Calculated properties

Ge2 Sb2 Te5 (space group Cm, no. 8), +1% biaxial strain in the (001) plane by DFT (PBE) => mean in-plane stress (negative in compression) 0.772 GPa
Fe2 Mn5 O12 Sc1 (space group C2/m, no. 12) by PBE+U => average volume per atom 11 Å^3/atom
Ag1 Cu1 Li1 Te2 (space group C2/m, no. 12) by PET-OMat-S (machine-learned potential) => enthalpy of formation -0.1 eV/atom
ordered Sn₀.₅Ge₀.₅ (space group R-3m, no. 166) by GFN1-xTB (tight binding) => average volume per atom 29 Å^3/atom
InAl2N3 (space group P3m1) by PET-OMat-S (machine-learned potential) (remark: without LO-TO splitting) => highest Γ-point phonon frequency 766 cm⁻¹
Al5 Mo1 (space group P6₃22, no. 182) by EAM (force field) => elastic constant C44 13.23 GPa
Hg1 S1 Te5 Zn5 (space group P3m1, no. 156) by DFT (r2SCAN) (remark: doubtful: the gap is so narrow that the bands may be inverted) => electron band mass 0.11 m₀
2H-CuAlO2 (space group P63/mmc) by DFT (PBEsol) => average volume per atom 10 Å^3/atom [measured: volume 9.99 Å³/atom (diffraction)]
Al4 Au1 Cu1 (space group Cccm, no. 66) by MACE-MPA-0 (machine-learned potential) => average volume per atom 16 Å^3/atom
ordered Sn₀.₇₅Ge₀.₂₅O₂ (space group C2/m, no. 12), +1.5% biaxial strain in the (001) plane by DFT (PBEsol) => electron band mass 0.17 m₀
SiO2 (space group Ima2), +0.5% biaxial strain in the (001) plane by revPBE+D3 (remark: doubtful: it relaxed to a cell whose proportions differ from the given one's by over 8%) => electron band mass 1.20 m₀ [measured: SiO2 (amorphous): electron mass 0.5 m_e (film, tunnelling effective mass, thermally grown thin oxide, Fowler-Nordheim tunnelling)]
Cd3 P2 (space group Pn-3m, no. 224) by DFT (r2SCAN) => average volume per atom 24 Å^3/atom [measured: volume 22.25 Å³/atom (diffraction)]
Se2 W1, 2D sheet by GFN1-xTB (tight binding) => calculated direct band gap 2.042 eV
ordered Ta₀.₄Nb₀.₆As (space group C2/m, no. 12), at 3 GPa by WC => density of states N(E) averaged over approximately E_F ± 0.2 eV 0.584 states/eV per atom
Cr1 Na1 Se2 (space group R-3m, no. 166) by DFT (PBE) => enthalpy of formation -0.8 eV/atom
N3 Sc2 V1 (space group P-3m1, no. 164), +2.4% uniaxial strain along [11-20] by DFT-LDA => average Poisson strain -0.506 %
Cr2WAlN4 (space group P3m1) by MACE-MPA-0 (machine-learned potential) => enthalpy of formation -0.6 eV/atom
wurtzite GaAs, +2.4% biaxial strain in the (0001) plane by DFT (PBE) (remark: without LO-TO splitting) => highest Γ-point phonon frequency 232 cm⁻¹ [measured: GaAs (P63mc): highest zone-centre phonon 267 cm⁻¹ (nanostructure, Raman scattering at room temperature)]
Nb1 O6 Pb2 Sc1 (space group Pmm2, no. 25) by DFT (r2SCAN) => average volume per atom 14 Å^3/atom
GeSiO4 (space group P21212), +1.2% biaxial strain in the (100) plane by DFT (PBEsol) => static dielectric constant ε_0 13
Ga2 La1 Mn1 (space group P4/mmm, no. 123), -1.2% biaxial strain in the (001) plane by DFT (r2SCAN) => magnetic moment per atom 0.9 Bohr magnetons per atom
Nb1 Re3 S4 Se4 (space group P3m1, no. 156) by DFT (PBE) (remark: doubtful: it includes the strain energy of another functional's geometry) => enthalpy of formation -0.4 eV/atom
tetragonal ZrAl₃ by DFT-LDA => density of states N(E) averaged over approximately E_F ± 0.2 eV 0.267 states/eV per atom
As4 Na4 Sb1 Ta1 (space group I222, no. 23) by HSEsol => calculated direct band gap 1.741 eV
Al2PSb (space group P-4m2) by DFT (PBEsol) => polycrystalline shear modulus in the Voigt-Reuss-Hill approximation 35.61 GPa, Hill-averaged Young's modulus 90.82 GPa, elastic constant C11 122.8 GPa, elastic constant C12 28.94 GPa, elastic constant C13 50.64 GPa
ordered Ga₀.₁₂₅Al₀.₈₇₅As (space group C2/m, no. 12), -2.25% uniaxial strain along [100] by PET-OMAD-S (machine-learned potential) => E_strained − E_unstrained 3.650 meV atom⁻¹, axial stress under uniaxial loading (tensile positive) -3.033 GPa
Ba1 O6 Sr1 Ta2 (space group Fm-3m, no. 225) by SevenNet-0 (machine-learned potential) => incompressibility 171 GPa
RbKRe4As4 (space group C2/m), +1% biaxial strain in the (010) plane by DFT-LDA => a 15.25 angstrom, b 3.924 angstrom, lattice constant c 7.361 angstrom, ρ_calc 9.016 g/cm³, ⟨d_NN⟩ 2.664 angstrom, minimum first-shell distance around Re 2.477 angstrom
C1 Si4 Sn1 (space group Cm, no. 8), -2.25% biaxial strain in the (010) plane by DFT (PBE) => maximum first-shell Si–neighbour separation r_max 2.545 angstrom, strain perpendicular to the (010) plane 1.399 %
Al2 B1 Ga1 N4 (space group Pm, no. 6), at 6 GPa by revPBE+D3(BJ) => calculated band gap 3.4 eV
Ti5C2N3 (space group C2/m), +1% biaxial strain in the (001) plane by DFT (PBEsol) => density of states N(E) averaged over approximately E_F ± 0.2 eV 0.344 states/eV per atom, E_strained − E_unstrained 3.349 meV atom⁻¹, mean in-plane stress (negative in compression) 6.271 GPa
S2 Ti1, 2D sheet by WC => electron work function 5.7 eV